Simulation summary

| compound | space group | functional | result | experimental value |
|---|---|---|---|---|
| PdV₄O₉ | P4/n | r²SCAN+U | total magnetic moment per atom 0.00 Bohr magnetons per atom | - |
| trifluorosulfonium tetrafluoroborate | P2₁3 | HSE06+D3 | atomic volume 14.7 A^3/atom | (SF3)(BF4) (Pnma): volume = 13.77 Å³/atom (diffraction) |
| SrMg₂As₂(20-21) | P-3m1 | r²SCAN+rVV10 | E_surf 0.86 J/m2 | - |
| MgCu2 | Fd-3m | r²SCAN, from the optical spectrum | plasma frequency of the conduction electrons 7.70 eV | - |
| Al₇Si₂P₇ | R3m | r2SCAN | theoretical density 2.33 g/cm3; E_hull (compound itself excluded from the hull) 86 meV/atom; E_coh per atom 4.20 eV atom⁻¹ | - |
| Pd₅Cu₂In₂ | P4/mmm | r2SCAN | total magnetic moment per atom 0.00 Bohr magnetons per atom | - |
| LiGe | I4₁/amd | r2SCAN | atomic volume 15.7 A^3/atom | LiGe (I41/a): volume = 17.23 Å³/atom (293 K, diffraction) |
| LiSc₄B₄O₂N | P-3m1 | PBEsol | total magnetic moment per atom 0.00 Bohr magnetons per atom | - |